Crystal & Symmetry & System & Theory & Remark & Result & lab value \\
\hline
SnSi2 & P3m1 & - & r²SCAN & - & lattice parameter a 4.114 Å; lattice parameter c 10.11 Å; ρ 3.917 g cm⁻³; average nearest-neighbor distance 2.471 Å & - \\
willemite-II silicon nitride & - & +1% uniaxial strain parallel to [001] & GGA-PBE & - & energy relative to the unstrained structure 0.710 meV per atom; applied uniaxial stress (σ > 0 for tension) 2.415 GPa & - \\
Pt2NCl & P42 & - & HSE & - & calculated E$_{g}$ 0.0 eV & - \\
CoNiAl$_{2}$ & #10 & +0.75% isotropic strain within the (010) plane & WC & - & calculated E$_{g}$ 0.0 eV & - \\
niobium disilicide & #63 & - & vdW-DF & - & V/N 16 Å³/atom & NbSi2 (P6222): volume 14.60 Å³/atom (diffraction) \\
ordered InP$_{0.25}$As$_{0.75}$ & #35 & +3.6% (100) biaxial strain, out-of-plane dimension fixed & GGA-PBE & without LO-TO splitting & highest phonon wavenumber at q = 0 (without LO–TO splitting) 263 cm^-1 & - \\
Mg$_{5}$Co$_{9}$P$_{7}$ & #174 & +1% uniaxial strain parallel to [0001] & GGA-PBEsol & - & density of states N(E) averaged over approximately E$_{F}$ ± 0.4 eV 0.639 states/eV per atom; energy relative to the unstrained structure 0.644 meV per atom; applied uniaxial stress (σ > 0 for tension) 1.709 GPa & - \\
HfGeSiO$_{6}$ & #3 & - & GGA-PBEsol & - & V/N 18 Å³/atom & - \\
SnGe7C4 & P3m1 & - & GFN1-xTB (tight binding) & - & V/N 16 Å³/atom & - \\
Hf$_{2}$TiO$_{6}$ & #71 & - & PBE0 & - & calculated E$_{g}$ 4.0 eV & - \\
BaCaSn$_{2}$O$_{6}$ & #123 & - & GGA-PBEsol & without LO-TO splitting & highest phonon wavenumber at q = 0 (without LO–TO splitting) 789 cm^-1 & - \\
gray selenium (Se) & - & uniaxially strained by +2% along [0001], zero transverse strain & PBE+D3(BJ) & - & energy relative to the unstrained structure 2.343 meV per atom; applied uniaxial stress (σ > 0 for tension) 1.986 GPa & - \\
Zn$_{2}$NCl & #156 & +3% (0001) biaxial strain, out-of-plane dimension fixed & PBE+D3(BJ) & without LO-TO splitting & highest phonon wavenumber at q = 0 (without LO–TO splitting) 585 cm^-1 & - \\
Ga$_{3}$AlP$_{3}$As & #8 & +2.4% isotropic strain within the (001) plane & HSE06@PBE & - & calculated E$_{g}$ 1.9 eV & - \\
SrCaZr$_{2}$O$_{6}$ & #225 & - & rSCAN & doubtful & harmonic average of the effective mass of holes over crystal directions 1.282 m0 & - \\
HfTi3V2N6 & Pmm2 & - & rSCAN & doubtful: it includes the strain energy of another functional's geometry & E$_{f}$ -1.7 eV/atom & - \\